Li2PtO3 (C2/m), +0.75% uniaxial strain along [100]; DFT-HSE06; computed band gap E_g: 3.73 eV; vs experimental value: unstrained Li2PtO3 (C2/m): band gap = 2.3 eV (UV-visible reflectance)
Ni5Mn (Cmmm), on the lattice of TaNi5; DFT-PBEsol; total magnetic moment per atom: 1.05 Bohr magnetons per atom
reidite-type HfSiO4, -1.2% biaxial strain in the (110) plane; DFT-PBEsol (remark: without LO-TO splitting); top zone-centre optical mode: 899 cm^-1; vs experimental value: unstrained HfSiO4 (I41/amd): highest zone-centre phonon = 1022 cm⁻¹ (powder, Raman spectroscopy)
SnAu2Y (I4/mmm); vdW-DF2; mean atomic volume: 23.8 Å³/atom
YNiP (P63/mmc); DFT-PBEsol; D(E) averaged from about 0.2 eV below to about 0.2 eV above E_F: 0.491 states/eV per atom
HfGe3O8 (Pm); DFT-HSE06; computed direct gap E_g,dir: 5.216 eV
2H-VTe2 (P63/mmc); DFT (LDA); wavenumber of the lowest-lying optical phonon at the Brillouin zone centre (negative if imaginary): 23.70 cm^-1
T′-CuLa2O4, -1.5% biaxial strain in the (100) plane; DFT-HSE06; wavenumber of the lowest-lying optical phonon at the Brillouin zone centre (negative if imaginary): 126.3 cm^-1
PdTiGe (P-62m); PET-OMat-S (machine-learned potential) (remark: without LO-TO splitting); top zone-centre optical mode: 245 cm^-1
BAl3P3As (Pm); MACE-MPA-0 (machine-learned potential); formation energy from the elements: -0.32 eV/atom
MoB2 (P63/mmc); DFT (LDA); mean atomic volume: 8.8 Å³/atom; vs experimental value: MoB2 (P6/mmm): volume = 8.36 Å³/atom (diffraction)
MgSrPdAg (R3m); WC (remark: doubtful: it includes the strain energy of another functional's geometry); formation energy from the elements: -0.45 eV/atom
Ru2Mo3W3 (P-4m2); SOGGA; D(E) averaged from about 0.2 eV below to about 0.2 eV above E_F: 1.034 states/eV per atom
HgTi2Cl4 (C2/m), at 0.5 GPa; rVV10 (remark: without LO-TO splitting); top zone-centre optical mode: 383 cm^-1
Pt2MgSrSi2 (P-3m1); DFT-r2SCAN; lattice parameter a: 4.237 Å; lattice parameter c: 7.416 Å; mass density: 8.042 g cm⁻³; mean nearest-neighbour distance: 2.657 Å
Al2GaIn2P5 (I-4m2); RS-DDH; computed direct gap E_g,dir: 2.195 eV
Zr3TiBi2Sb2 (P3m1); PET-OMat-S (machine-learned potential); formation energy from the elements: -0.40 eV/atom
HgZnTe2 (Pmn21), at 1 GPa; PET-OMat-S (machine-learned potential); wavenumber of the lowest-lying optical phonon at the Brillouin zone centre (negative if imaginary): 20.50 cm^-1
β-GaN; Stillinger-Weber (force field); ΔE relative to the WZ phase: 0.000 meV atom⁻¹
CdPbSTe (Cm); vdW-DF3-opt2; mean atomic volume: 27.0 Å³/atom
rock-salt SnP (Fm-3m); PET-OMAD-S (machine-learned potential) (remark: without LO-TO splitting); top zone-centre optical mode: 137 cm^-1
Ti2ZrB2 (I4/mmm); RPA@r²SCAN (remark: doubtful: it includes the strain energy of another functional's geometry); formation energy from the elements: -0.47 eV/atom
B3N2P (I-4m2), -2.4% uniaxial strain along [110]; PET-MAD-S 1.6 (machine-learned potential); mean atomic volume: 7.5 Å³/atom
AuGaS2 (R-3m); DFT-r2SCAN (remark: without LO-TO splitting); top zone-centre optical mode: 441 cm^-1
Ga4Mn (Im-3m), +2% biaxial strain in the (001) plane; DFT-r2SCAN; mass density: 6.232 g cm⁻³; mean nearest-neighbour distance: 2.436 Å; shortest bond length from Mn to its first coordination sphere: 2.436 Å; longest Mn bond length in the first coordination shell: 2.436 Å; ε_zz (z normal to the (001) plane): -1.149 %
ZnHfSc2N (P4/mmm); DFT-PBEsol (remark: without LO-TO splitting); top zone-centre optical mode: 580 cm^-1
ZnMgS2 (P-4m2); PBEsol on HSE06 bands+SOC (remark: doubtful); directionally averaged electron mobility at room temperature: 305.5 cm²/Vs; ab-plane electron mobility μ_e at room temperature: 308.0 cm²/Vs; electron mobility parallel to c at room temperature: 300.6 cm²/Vs; electron mobility at room temperature averaged over directions in the strained plane: 308.0 cm²/Vs; electron mobility perpendicular to the strained plane at room temperature: 300.6 cm²/Vs; directionally averaged hole mobility at room temperature: 19.34 cm²/Vs
Mg3Ti4Al (P4/mmm); DFT-r2SCAN; mass density: 3.359 g cm⁻³; mean nearest-neighbour distance: 2.845 Å; lattice parameter a: 3.291 Å; lattice parameter c: 13.30 Å; Ti-site bond distance averaged over the first neighbor shell: 2.973 Å
CdCs2O2 (I4/mmm); TM; computed direct gap E_g,dir: 1.753 eV
ZrAs2O6F2 (P-3m1); DFT (LDA) (remark: doubtful: it relaxed to a cell whose proportions differ from the given one's by over 8%); mean atomic volume: 14.0 Å³/atom
In3PSb2 (P3m1); PET-MAD-S 1.6 (machine-learned potential) (remark: without LO-TO splitting); top zone-centre optical mode: 297 cm^-1
Be2CaP2 (P-3m1), on the lattice of SrBe2P2; TPSS; computed direct gap E_g,dir: 1.359 eV